Computed values

When ordered In0.25Ga0.25Al0.5N [P-42m] ((110) in-plane biaxial strain of +0.8%) is calculated with HSE06+BSE, the refractive index at λ = 589 nm from the Bethe–Salpeter equation is 2.453.
When CrSnO4 [Cmmm] is calculated with SOGGA, the net magnetization is 0.33 Bohr magnetons per atom.
When YCu2Sn [Fm-3m] is calculated with PET-OMAD-S (machine-learned potential), the longitudinal sound speed in the polycrystalline material is 4.152 km s⁻¹, the polycrystalline transverse sound velocity is 2.049 km s⁻¹ and the Debye temperature Θ_D from the average sound velocity is 263.9 K.
When scheelite-type LuAsO4 is calculated with MS2 (remark: doubtful: it includes the strain energy of another functional's geometry), the heat of formation is -2.35 eV/atom.
We ran HSE06+D3(BJ) on In3AlSe6 [Cm] and found that its heat of formation is -0.70 eV/atom.
We ran DFT (r2SCAN) on VPdS2 [R-3m] and found that its bulk resistivity at room temperature is 31.8 μΩ·cm.
We ran HSE12s on LiAgIn2SeS3 [P1] and found that its average volume per atom is 24.6 Å³ per atom.
When Ba2MgH6 [Fm-3m] is calculated with r2SCAN+D3(BJ), the average volume per atom is 14.4 Å³ per atom.
When PrCoSi [P4/nmm] is calculated with MS-B86bl (remark: doubtful: it includes the strain energy of another functional's geometry), the heat of formation is -0.61 eV/atom.
When ordered AlSe0.5S0.5 [P3m1] (in the Ga2SeS lattice) is calculated with DD-PBE0, the computed smallest direct gap is 3.415 eV.
When Sr2Pd2FeRuGe4 [C222] is calculated with DFT-PBEsol, the average volume per atom is 18.5 Å³ per atom.
When ceria (CeO2) [Fm-3m] ((001) in-plane biaxial strain of -1%) is calculated with DFT (r2SCAN), the average volume per atom is 13.2 Å³ per atom. When unstrained CeO2 (Fm-3m) is measured, the volume is 13.20 Å³/atom (diffraction).
When MnAl [Pm-3m] is calculated with DFT (r2SCAN), the a-axis lattice constant is 3.037 Å, the mass per unit volume is 4.858 g/cm3, the mean distance to the closest neighbouring atom is 2.630 Å, the distance from aluminum to the closest atom in its first coordination shell is 2.630 Å and the largest Al–ligand distance in the first coordination shell is 2.630 Å. In experiments on it, a = 2.98 Å (CsCl type). In experiments on MnAl (τ (L1_0), P4/mmm), the density is 5.2 g/cm³.
We ran DFT (r2SCAN) on Cs2PbClBr5 [I4mm] (remark: without LO-TO splitting) and found that its highest optical phonon frequency at Γ is 234 cm-1.
When MgVO3 [Cmcm] (+1.6% biaxial (100) strain at constant perpendicular cell length) is calculated with DFT (r2SCAN), the highest spin magnetic moment among all atomic sites is 0.797 Bohr magnetons, the strain energy E_s is 6.564 meV/atom and the mean in-plane stress (negative in compression) is 4.588 GPa.
When Sc2ZrS4 [Cmmm] is calculated with hybrid DFT (HSE06) (remark: without LO-TO splitting), the highest optical phonon frequency at Γ is 344 cm-1.